Calculated properties

When a (10-10) film of Sc2In (about 9 Å thick) is calculated with PBE, the electronic density of states near the Fermi level (within about 0.2 eV) is 0.940 states/eV per atom.

We ran PBEsol on the (001) surface of RuCoSi2 (space group P21) (13.7 Å film) and found that its magnetic moment is 0.06 μ_B/atom.

When Li4CaB2O6 (space group Pnnm) is calculated with HSE06@PBE, the computed band-gap energy is 6.51 eV.

When a (1 1 1)-oriented surface of FeIr3 (space group Pm-3m) (8.7 Å film) is calculated with PBE (remark: doubtful), the work function φ is 5.41 eV.

When Cd2SeS (space group P-4m2) is calculated with SevenNet-0 (machine-learned potential), the volume per atom is 28.1 Å³/atom.

We ran r2SCAN+D3(BJ)-ATM on Vac_{N}× (site 3 of 6) in InScN2 (space group Cm) (36-atom cell) and found that its M_tot per cell is 1 Bohr magnetons and its highest spin magnetic moment among all atomic sites is 0.073 Bohr magnetons.

When a (1 0 0)-oriented surface of BiSbSe3 (space group Pnma) (17.4 Å film) is calculated with HSE06@PBE, the VBM depth below vacuum is 5.66 eV.

We ran PBE on a (0 0 1)-oriented surface of MnAu2 (space group I4/mmm) (17.4 Å film) and found that its magnetic moment is 1.38 μ_B/atom.

When a (1 0 0)-oriented surface of MoGeSi (space group I4mm) (4.9 Å film) is calculated with PBE, the average nearest-neighbor distance is 2.502 Å, the height difference between the highest and lowest nuclei in the film is 3.651 Å and the minimum nearest-neighbour distance is 2.362 Å.

We ran HSEsol on Ge5Si (space group P3m1) and found that its computed widest DOS gap near the Fermi level EF is 0.565 eV and its computed energy separation between the highest filled and lowest empty states is 0.565 eV.

We ran PET-OMat-S (machine-learned potential) on a (10-10)-oriented surface of hcp lanthanum metal (6.3 Å film) and found that its surface energy γ is 0.60 J/m².

We ran r2SCAN on Vac_{Ag}× in CaAg (space group Cmcm) (24-atom cell) and found that its average outward breathing displacement of the defect's nearest neighbours is 0.004 Å and its largest atomic shift in the host crystal is 0.066 Å.

When B20 cobalt monogermanide (space group P213) is calculated with LDA, the volume per atom is 11.7 Å³/atom.

When a two-dimensional (2D) nanosheet of Sn3Se2S4 (space group P-1) (1 layer) is calculated with PBE+D3(BJ), the formation energy per atom is -0.40 eV atom⁻¹.

We ran PBEsol on Pb2SeSO6 (space group Pm) and found that its one-third of the trace of the high-frequency dielectric tensor is 4.748 and its zero-frequency electronic refractive index (directional average) is 2.179.

We ran PBEsol on SnGe4Si (space group P1) and found that its unit-cell parameter a is 6.677 Å, its b-axis lattice constant is 7.052 Å and its lattice parameter c is 7.056 Å.

We ran optB86b-vdW on a (11-20)-oriented surface of CaBe2As2 (space group P-3m1) (9.5 Å film) and found that its VBM depth below vacuum is 4.12 eV.

We ran r2SCAN+rVV10 on a two-dimensional (2D) nanosheet of beta-indium(II) selenide (space group P63/mmc) (1 layer) and found that its electron affinity χ is 4.22 eV. As measured, InSe (layered, R3m) has an electron affinity of 4.45 eV (few layers).

We ran PBE on Vac_{Ti}× in TiCoNiSi6 (space group P3m1) (36-atom cell) and found that its average outward breathing displacement of the defect's nearest neighbours is -0.055 Å and its largest atomic shift in the host crystal is 0.070 Å.

When Sn3PbF8 (space group Pm-3m) is calculated with PBEsol, the effective mass of electrons is 0.67 m₀.

When Al4AsP3 (space group P-43m) is calculated with PBEsol (remark: doubtful), the one-third of the trace of the high-frequency dielectric tensor is 8.629 and the zero-frequency electronic refractive index (directional average) is 2.937.

When Y_{La} (12-fold site) in orthorhombic lanthanum dititanate (space group Cmc21) (1 in 8) is calculated with PET-OMat-S (machine-learned potential), the substitutional energy is -0.13 eV.

We ran LDA on the (100) surface of TiAl4 (space group C2/m) (7.2 Å film) and found that its electronic density of states near the Fermi level (within about 0.2 eV) is 0.756 states/eV per atom.

We ran CHGNet 0.3.0 (machine-learned potential) on a (11-20)-oriented surface of HfTaN2 (space group P-6m2) (4.5 Å film) and found that its surface energy γ is 1.20 J/m².

We ran RPBE on a (1 0 0)-oriented surface of Ge2Si (space group Pmn21) (3.9 Å film, hydrogen-capped) and found that its VBM depth below vacuum is 4.88 eV.

When Vac_{N}× (next to 4 Ti and 2 Zr) in ZrTiN2 (space group P4/mmm) (32-atom cell) is calculated with PBE, the electronic density of states near the Fermi level (within about 0.4 eV) is 0.422 states/eV per atom.

We ran PBEsol on YTi2S4I (space group P4/mmm) (remark: without LO-TO splitting) and found that its ω_max(Γ) is 385 cm-1.

We ran PBEsol on a (10-10)-oriented surface of Cu2InAlO4 (space group P-3m1) (8.0 Å film) and found that its surface energy γ is 0.64 J/m².

When In3Al2GaN6 (space group C2/m) is calculated with PBE, the formation energy per atom is -0.10 eV atom⁻¹.

We ran PBEsol on V substituting for Mo in MoCoSi (space group F-43m) (1 in 8) and found that its unit-cell parameter a is 5.471 Å, its average distance from the dopant site to its 4 nearest neighbors is 2.340 Å and its atomic volume change ΔΩ/Ω0 is -0.851 %.

We ran PET-OMat-S (machine-learned potential) on the (10-10) surface of TiTaAlC (space group P-3m1) (8.0 Å film) and found that its surface energy γ is 2.62 J/m².

We ran rev-vdW-DF2 on TaSnS3Se (space group Pm) and found that its formation energy per atom is -0.74 eV atom⁻¹.